First-principles data

With r²SCAN+rVV10, we obtain for Cs2Ge2S5 (No. 15) a calculated lowest direct bandgap of 2.98 eV.
Calculations on C15H8F3NO2 (No. 9) with r²SCAN+rVV10 yield a calculated lowest direct bandgap of 2.99 eV.
With hybrid DFT (HSE06), we obtain for Na2InAsTe4 (No. 10) a calculated lowest direct bandgap of 0.85 eV, a calculated band gap in the presence of spin-orbit coupling of 0.37 eV and a calculated direct band gap with SOC of 0.72 eV.
With hybrid DFT (HSE06), we obtain for CaZnHf2N4 (Cmcm) a calculated lowest direct bandgap of 1.90 eV, a calculated band gap in the presence of spin-orbit coupling of 1.57 eV and a calculated direct band gap with SOC of 1.91 eV.
Calculations on SrAg2HgBr6 (No. 146) with hybrid DFT (HSE06) yield a calculated lowest direct bandgap of 2.13 eV, a calculated band gap in the presence of spin-orbit coupling of 2.10 eV and a calculated direct band gap with SOC of 2.10 eV.
With hybrid DFT (HSE06), we obtain for TaVO4 (No. 14) a calculated lowest direct bandgap of 2.69 eV and a calculated band gap in the presence of spin-orbit coupling of 2.55 eV.
Calculations on RbKI2 (R-3m) with hybrid DFT (HSE06) yield a calculated lowest direct bandgap of 4.96 eV, a calculated band gap in the presence of spin-orbit coupling of 4.62 eV and a calculated direct band gap with SOC of 4.62 eV.
With hybrid DFT (HSE06), we obtain for Cs3Ce2AcS6 (No. 12) a calculated lowest direct bandgap of 3.01 eV.
With hybrid DFT (HSE06), we obtain for YBiO3 (C2/c) a calculated lowest direct bandgap of 4.36 eV, a calculated band gap in the presence of spin-orbit coupling of 4.03 eV and a calculated direct band gap with SOC of 4.15 eV. When YBiO3 (defective fluorite-type cubic, Fm-3m) is measured, the smallest direct gap is 3.6 eV (film, spectroscopic ellipsometry and optical transmission).
With hybrid DFT (HSE06), we obtain for Ba3ZnB5O10(PO4) (Pmn21) a calculated lowest direct bandgap of 6.82 eV and a calculated band gap in the presence of spin-orbit coupling of 6.79 eV.
Calculations on Ca4IrO6 (R-3c) with GW (G₀W₀@HSE06) yield a calculated lowest direct bandgap of 1.96 eV, an energy separation between the spin-up and spin-down valence band maxima of 0.28 eV, a magnitude of the conduction-band-edge exchange splitting of 3.23 eV, a renormalisation factor Z at the valence-band maximum of 0.77 and a quasiparticle residue at the bottom of the conduction band of 0.77.
Calculations on Li9NS3 (No. 221) with hybrid DFT (HSE06) yield a calculated lowest direct bandgap of 3.49 eV and a calculated band gap in the presence of spin-orbit coupling of 3.48 eV.
With DFT (r2SCAN), we obtain for RbSr2SbO5 (No. 71) a calculated lowest direct bandgap of 3.31 eV and a calculated band gap in the presence of spin-orbit coupling of 3.25 eV.
Calculations on buetschliite-type K2Mn(SeO3)2 with hybrid DFT (HSE06) yield a calculated lowest direct bandgap of 4.95 eV.
Calculations on C16H20MnN8O6 (No. 2) with hybrid DFT (HSE06) yield a calculated lowest direct bandgap of 1.89 eV.
Calculations on Mn2P5O15 (No. 13) with hybrid DFT (HSE06) yield a calculated lowest direct bandgap of 0.16 eV.
With hybrid DFT (HSE06), we obtain for RbSrRuO3 (No. 12) a calculated lowest direct bandgap of 2.28 eV.
With hybrid DFT (HSE06), we obtain for SiAs2 (C2/m) a calculated lowest direct bandgap of 1.37 eV and a calculated band gap in the presence of spin-orbit coupling of 0.88 eV.
Calculations on Na2Ag2NpTe4 (No. 12) with hybrid DFT (HSE06) yield a calculated lowest direct bandgap of 0.74 eV.
Calculations on CsRbAgSb (No. 40) with hybrid DFT (HSE06) yield a calculated lowest direct bandgap of 1.82 eV, a calculated band gap in the presence of spin-orbit coupling of 1.79 eV and a calculated direct band gap with SOC of 1.80 eV.
Calculations on Be(OH)2 (P212121) with hybrid DFT (HSE06) yield a calculated lowest direct bandgap of 7.48 eV and a calculated band gap in the presence of spin-orbit coupling of 7.48 eV.
Calculations on K2TiI2Br4 (No. 12) with hybrid DFT (HSE06) yield a calculated lowest direct bandgap of 2.29 eV, a calculated band gap in the presence of spin-orbit coupling of 2.03 eV and a calculated direct band gap with SOC of 2.04 eV.
With hybrid DFT (HSE06), we obtain for RbUOsO6 (No. 74) a calculated lowest direct bandgap of 1.72 eV.
With hybrid DFT (HSE06), we obtain for C11H8O3 (No. 15) a calculated lowest direct bandgap of 3.04 eV and a calculated band gap in the presence of spin-orbit coupling of 3.01 eV.
Calculations on Cs6OS2 (P21/c) with hybrid DFT (HSE06) yield a calculated lowest direct bandgap of 2.94 eV and a calculated band gap in the presence of spin-orbit coupling of 2.93 eV.
With hybrid DFT (HSE06), we obtain for FeAl4O7 (No. 63) a calculated lowest direct bandgap of 3.15 eV.
Calculations on RaHfSe3 (No. 12) with r²SCAN+rVV10 yield a calculated lowest direct bandgap of 0.22 eV and a calculated band gap in the presence of spin-orbit coupling of 0.05 eV.
With hybrid DFT (HSE06), we obtain for Cs3CuCd2Cl9 (No. 164) a calculated lowest direct bandgap of 1.31 eV.
Calculations on Rb2NaTl3Cl6 (No. 12) with r²SCAN+rVV10 yield a calculated lowest direct bandgap of 3.87 eV and a calculated band gap in the presence of spin-orbit coupling of 3.69 eV.
With hybrid DFT (HSE06), we obtain for CrPSe3 (No. 62) a calculated lowest direct bandgap of 0.69 eV.
Calculations on PbPdBr6 (C2/c) with r²SCAN+rVV10 yield a calculated lowest direct bandgap of 1.14 eV and a calculated band gap in the presence of spin-orbit coupling of 1.03 eV.
With hybrid DFT (HSE06), we obtain for Mg2Zn2As3 (No. 12) a calculated lowest direct bandgap of 0.70 eV and a calculated band gap in the presence of spin-orbit coupling of 0.54 eV.